TlZnInCl6 (space group P312, No. 149) by DD-r²SCANH -> calculated lowest direct bandgap 6.242 eV
Ti4CoP (space group I422) by GGA-PBEsol -> incompressibility 159 GPa
In5NP2As2 (space group R3m, No. 160), under 1 GPa pressure by PET-MAD-S 1.6+D3(BJ) (machine-learned potential) -> lowest zone-centre optic mode frequency (negative when imaginary) 32.01 cm⁻¹
Bi2Pd (space group C2/m) by r²SCAN -> volume per atom 25 Å3/atom [measured: Bi2Pd (I4/mmm): volume 24.46 Å³/atom (diffraction)]
Tl4SbAsBi2 (space group I-4, No. 82) by LDA -> density of states within about 0.2 eV of the Fermi energy 0.198 states/eV per atom
PtPdIn (space group C2/m, No. 12) by MACE-MPA-0 (machine-learned potential) -> volume per atom 17 Å3/atom
Co2Ni2GeSi (space group P4mm, No. 99), at the lattice parameters of Pd2Ni2GeSi by GGA-PBEsol -> net magnetic moment μ 0.2 Bohr magnetons per atom
Sr3Lu4O9 (space group R3, No. 146) by r²SCAN -> static k value 16
Nb3Rh2Pt (space group P4/mmm, No. 123) by r²SCAN -> mass density 11.90 g cm⁻³, average nearest-neighbor distance 2.787 Å, cell parameter a 2.833 Å, lattice parameter c 11.81 Å, ⟨d⟩ from the Nb site to its 12 NNs 2.817 Å
SnSi3 (space group P3m1), -1% uniaxial strain along [0001] by MS2 -> E_strain 1.326 meV/atom, σ (uniaxial, tension positive) -1.808 GPa
Cd2Zn3Se3TeS (space group Cm, No. 8) by GGA-PBEsol (remark: doubtful) -> orientationally averaged effective hole mass (harmonic average) 0.521 mₑ
Ga7P2As2Sb3 (space group I-4m2, No. 119) by GGA-PBEsol -> lowest zone-centre optic mode frequency (negative when imaginary) 40.20 cm⁻¹, mean κ_lat (T = 300 K) 14.72 W/mK, κ_lat ⊥ c at 300 K 17.70 W/mK, mean phonon thermal conductivity κph at 300 K, excluding phonon-isotope scattering 14.99 W/mK
Sn2TiSe4Te2 (space group C2/m, No. 12) by SCAN+rVV10 -> density of states within about 0.2 eV of the Fermi energy 0.305 states/eV per atom
Ba4SSe3 (space group P4/mmm, No. 123) by GGA-PBEsol -> lowest zone-centre optic mode frequency (negative when imaginary) 38.65 cm⁻¹, average high-frequency dielectric constant 5.371, mean κ_lat (T = 300 K) 4.796 W/mK, κ_lat ⊥ c at 300 K 5.156 W/mK, lattice thermal conductivity parallel to c (300 K) 4.077 W/mK, mean phonon thermal conductivity κph at 300 K, excluding phonon-isotope scattering 4.849 W/mK
Au7Co (space group Fm-3m, No. 225) by HSE (remark: not the ground state) -> lowest zone-centre optic mode frequency (negative when imaginary) 46.65 cm⁻¹
CsKTe (space group P42/mmc) by RS-DDH -> calculated lowest direct bandgap 3.384 eV
BaCa3O4 (space group P4/mmm, No. 123) by LDA (remark: without LO-TO splitting) -> ω_max(Γ) 515 cm⁻¹
Ge3C (space group P-3m1) by HSE -> incompressibility 100 GPa
W2B3 (space group Imm2) by HSE12s -> density of states within about 0.2 eV of the Fermi energy 0.215 states/eV per atom
Y3NbRu4 (space group P4/mmm, No. 123) by GGA-PBEsol (remark: doubtful) -> density of states within about 0.2 eV of the Fermi energy 0.447 states/eV per atom
HfZrGe2O8 (space group Cm, No. 8) by GGA-PBEsol (remark: without LO-TO splitting) -> ω_max(Γ) 776 cm⁻¹
Ba3PbSbSe2Br (space group Immm, No. 71) by r²SCAN -> calculated bandgap 0.0 eV
La2MnCo3Ge4 (space group C222) by HSEsol -> density of states within about 0.4 eV of the Fermi energy 0.239 states/eV per atom, spin polarization near the Fermi level -3.66 %, largest local spin magnetic moment μ_spin 4.102 μB
Mo2Si (space group P-3m1) by HSE -> E_f 0.0 eV per atom
Li2SrGeSe2S2 (space group Fmm2, No. 42) by HSE -> calculated lowest direct bandgap 2.753 eV
Cs2Bi2O5 (space group P1, No. 1) by WC -> volume per atom 24 Å3/atom
Ca2GeTe2F2 (space group P-4m2, No. 115) by r²SCAN -> lowest zone-centre optic mode frequency (negative when imaginary) 30.62 cm⁻¹
Zr6CoIn2 (space group P-62m) by SevenNet-l3i5 (machine-learned potential) -> incompressibility 98 GPa
Cu3NbS3Se (space group R3m, No. 160) by GW (G0W0@r²SCAN) -> calculated lowest direct bandgap 2.892 eV
Hf3TiCN3 (space group I4mm, No. 107) by PET-OMat-S (machine-learned potential) (remark: without LO-TO splitting) -> ω_max(Γ) 623 cm⁻¹
YMgNS (space group R-3m, No. 166) by r²SCAN+D3(BJ) -> lowest zone-centre optic mode frequency (negative when imaginary) 56.17 cm⁻¹
Al2B2N2SbAs (space group Cm, No. 8) by r²SCAN -> E_f -0.4 eV per atom